Y₂Ge₃(001) surface (Immm) (8.3 Å film) was studied in DFT (PBEsol), where its surface energy per unit area equals 1.84 J/m2.
Within r2SCAN meta-GGA, a neutral Sn-on-Si antisite (next to 3 Si and 1 Sn) in Si5C2Sn3 (Cm) (30-atom cell) is found to have an avg. 1NN radial relaxation around the defect (+ outward, − inward) of 0.202 Å and a largest displacement of a host atom of 0.296 Å.
Experiment gives CaMn2Bi2 (P-3m1) an ordered moment of 3.85 μB (for Mn, at 5 K, by neutron diffraction, on a powder). Within r2SCAN+rVV10, CaMn₂Bi₂ (P3̄m1) is found to have a largest atomic spin magnetic moment of 4.428 μ_B.
Within r2SCAN meta-GGA, ordered CdS₀.₄Se₀.₆(100) surface (C2) (9.5 Å film) is found to have a surface energy per unit area of 0.73 J/m2.
CaLaFe₂O₆ (Pmn2₁) was studied in PBEsol+DMFT, where its largest paramagnetic-state d-shell local moment at long times equals 4.165 μ_B and its maximum instantaneous local moment of a d shell equals 4.268 μ_B.
PdAu₂Al₆(001) surface (Immm) (6.3 Å film) was studied in PET-MAD-S 1.6 (machine-learned potential), where its surface energy per unit area equals 1.23 J/m2.
ScPdIn₂(001) surface (Cmcm) (14.5 Å film) was studied in DFT-LDA, where its DOS within ~0.2 eV of E_F equals 0.520 states/eV per atom.
Within r2SCAN meta-GGA, titanium replacing manganese (5-fold site) in manganese(II) nitride (P4/mmm) (1 in 24) is found to have a substitutional energy of -1.90 eV.
Within r2SCAN+D3(BJ), a neutral Mg vacancy in MgSe2 (Pnnm) (24-atom cell, Se-rich) is found to have a ΔE_f of 1.75 eV.
A neutral lanthanum-on-copper antisite (9-fold site) in MgLaCu (P6̄2m) (27-atom cell) was studied in r2SCAN meta-GGA, where its DOS within ~0.4 eV of E_F equals 0.802 states/eV per atom.
Sr2NiCu3Si2 (P3m1) was studied in DFT (PBEsol), where its softest optical mode frequency at q = 0 (negative if unstable) equals 50.52 cm-1.
ordered Cu₂ZnAl₁.₇₅Ga₀.₂₅ (Fmm2) was studied in r2SCAN meta-GGA, where its theoretical E_gap equals 0.00 eV.
Within EAM (force field), ordered Zr₀.₇₅Ti₀.₂₅Pd₃ (P3̄m1) is found to have a bulk modulus of 155 GPa.
Mg₅Zr₄ (I4/mmm) was studied in PET-OMAD-S (machine-learned potential), where its cell volume per atom equals 22.2 Å^3/atom.
SnGe₆Se₅Te₂ (Imm2) was studied in HSE06 hybrid DFT, where its theoretical E_gap equals 0.37 eV.
chromium(II) bromide(001) surface (P4₂/mnm) (3.7 Å film) was studied in vdW-DF-cx, where its total magnetic moment per atom equals 1.33 μ_B/atom.
Within r2SCAN meta-GGA, Hf₂RuSi₂(010) surface (C2/m) (4.0 Å film) is found to have a DOS within ~0.2 eV of E_F of 0.706 states/eV per atom.
Measurements on VPt3 (I4/mmm) find a formation enthalpy of -110 kJ/mol (direct synthesis calorimetry at 1473 K). VPt₃ (P2₁/m) was studied in MACE-MPA-0 (machine-learned potential), where its formation energy per atom equals -0.46 eV/atom.
A neutral W vacancy (site 3 of 3) in TaW5 (C2/m) (36-atom cell, Ta-rich) was studied in HSE06 hybrid DFT (remark: doubtful: it includes the strain energy of another functional's geometry), where its ΔE_f equals 4.64 eV.
ordered GaP₀.₄As₀.₂Sb₀.₄(100) surface (Imm2) (8.1 Å film) was studied in WC, where its theoretical minimum vertical band gap equals 0.589 eV.
Within DFT (PBEsol), a neutral sulfur-on-tin antisite in Cd₂SnS₂Se (P3m1) (24-atom cell, from the pure elements) is found to have a ΔE_f of 1.82 eV.
The (001) surface of Ti2Au (I4/mmm) (22.3 Å film) was studied in HSE03 (remark: doubtful: it includes the strain energy of another functional's geometry), where its surface energy per unit area equals 3.13 J/m2.
As measured, KBiS2 (R-3m) has a band gap of 1.55 eV (powder, diffuse reflectance). potassium bismuth sulfide (P3̄m1) was studied in HSE06 hybrid DFT, where its theoretical E_gap equals 1.95 eV.
Within TM, ordered Cs₀.₂₅Li₀.₇₅Ta₀.₅Nb₀.₅S₃ (C2/m) (remark: doubtful: it includes the strain energy of another functional's geometry) is found to have an E_mix (ref. CsLi₃Ta₄S₁₂ and CsLi₃Nb₄S₁₂, both Im3̄) of -0.274 meV/atom.
WRhPtNi(100) surface (I4̄m2) (9.5 Å film) was studied in r2SCAN-L, where its DOS within ~0.2 eV of E_F equals 1.013 states/eV per atom.
Within DFT-LDA, Cu₃In₂(0001) surface (P3̄m1) (21.5 Å film) is found to have a theoretical E_gap of 0.00 eV.
Within DFT-LDA, YPt₂Cu (P4/mmm) is found to have a DOS within ~0.4 eV of E_F of 0.171 states/eV per atom.
Zr₂TiS₃Se₃ (Cm) was studied in PET-OMat-S+D3(BJ) (machine-learned potential), where its bulk modulus equals 38 GPa.
Within HSE06 hybrid DFT, ruthenium replacing rhodium in SrRh₂O₆ (P3̄1m) (1 in 6) (remark: doubtful) is found to have a net spin magnetisation per cell of 1 μ_B and a largest atomic spin magnetic moment of 1.822 μ_B.
Sr₂Ag₆In(101̄0) surface (P3̄m1) (15.9 Å film) was studied in r2SCAN meta-GGA, where its average nearest-neighbour interatomic distance equals 2.902 Å, its distance between the top and bottom atomic planes of the slab equals 14.46 Å and its minimum atomic pair distance r_min equals 2.729 Å.
Within DFT-LDA, rhenium replacing magnesium in orthorhombic magnesium silicon nitride (Pna2₁) (25% Re) (remark: doubtful: differences from other cells or methods may come from unequal k-meshes, smearings or other settings) is found to have a largest atomic spin magnetic moment of 0.022 μ_B.
Within PET-OMat-S (machine-learned potential), nickel replacing copper (3-fold site) in Ba₃Cu₄Sb₄ (P1̄) (1 in 12) is found to have a substitutional energy of 0.03 eV.